With r2SCAN+rVV10, we obtain for cubic YbPt [No. 221] a maximum local magnetic moment of 0.38 μB, a magnetic polarization J of 0.11 T, an absolute value of the spin polarization at EF of 83 % and a magnetic energy difference ΔE = E_other − EFM (lowest-energy other order) of 4 meV per magnetic atom. With r²SCAN, we obtain for tetragonal ZrVGe [No. 139] a maximum local magnetic moment of 1.26 μB, a magnetic polarization J of 0.00 T, an absolute value of the spin polarization at EF of 0.0 % and a magnetic energy difference ΔE = E_other − EFM (lowest-energy other order) of -49 meV per magnetic atom. With rev-vdW-DF2, we obtain for monoclinic Pb7CuI16 [No. 12] (remark: the magnetic order is undecided) a maximum local magnetic moment of 0.33 μB, a magnetic polarization J of 0.01 T and a magnetic energy difference ΔE = E_other − EFM (lowest-energy other order) of -1 meV per magnetic atom. With r2SCAN+U, we obtain for rhombohedral Mn2FeTaO6 [No. 146] a maximum local magnetic moment of 4.18 μB, a magnetic polarization J of 0.00 T and a magnetic energy difference ΔE = E_other − EFM (lowest-energy other order) of -64 meV per magnetic atom. With PBE, we obtain for hexagonal LaCrGe3 [No. 194] a maximum local magnetic moment of 1.45 μB, a magnetic polarization J of 0.15 T, an absolute value of the spin polarization at EF of 63 % and a magnetic energy difference ΔE = E_other − EFM (lowest-energy other order) of 5 meV per magnetic atom. When it is measured, the ordered moment is 1.4 μB (hexagonal perovskite, for Cr, 5 K, neutron powder diffraction) and the saturation moment per atom is 0.25 μB (hexagonal). With r²SCAN, we obtain for tetragonal NiOsIr2 [No. 123] a maximum local magnetic moment of 0.69 μB, a magnetic polarization J of 0.20 T, an absolute value of the spin polarization at EF of 34 % and a magnetic energy difference ΔE = E_other − EFM (lowest-energy other order) of 8.8 meV per magnetic atom. With r²SCAN, we obtain for CoNiGe2 [Pmn21] (remark: the magnetic order is undecided) a maximum local magnetic moment of 0.47 μB, a magnetic polarization J of 0.00 T, an absolute value of the spin polarization at EF of 0.0 % and a magnetic energy difference ΔE = E_other − EFM (lowest-energy other order) of -4 meV per magnetic atom. With r²SCAN, we obtain for B2 MnZn [Pm-3m] a maximum local magnetic moment of 3.82 μB, a magnetic polarization J of 0.00 T, an absolute value of the spin polarization at EF of 0.0 % and a magnetic energy difference ΔE = E_other − EFM (lowest-energy other order) of -27 meV per magnetic atom. Experimentally, Mn0.50Zn0.50 (alloy, β1, CsCl type, Pm-3m) has an ordered moment of 3.4 μB (for Mn, canted, total Mn moment, neutron diffraction). Calculations on cubic Ca2NiPt [No. 221] with r²SCAN yield a maximum local magnetic moment of 0.62 μB, a magnetic polarization J of 0.04 T, an absolute value of the spin polarization at EF of 43 % and a magnetic energy difference ΔE = E_other − EFM (lowest-energy other order) of 1 meV per magnetic atom. With r2SCAN+rVV10, we obtain for orthorhombic Y2NiBr [No. 62] a maximum local magnetic moment of 0.08 μB, a magnetic polarization J of 0.04 T, an absolute value of the spin polarization at EF of 10 % and a magnetic energy difference ΔE = E_other − EFM (lowest-energy other order) of 16 meV per magnetic atom. Calculations on tetragonal YbAu4 [No. 87] with r2SCAN+rVV10 yield a maximum local magnetic moment of 0.29 μB and an absolute value of the spin polarization at EF of 72 %. Calculations on monoclinic Ba2FeCrO8 [No. 11] with r2SCAN+U yield a maximum local magnetic moment of 1.43 μB, a magnetic polarization J of 0.00 T and a magnetic energy difference ΔE = E_other − EFM (lowest-energy other order) of -4 meV per magnetic atom.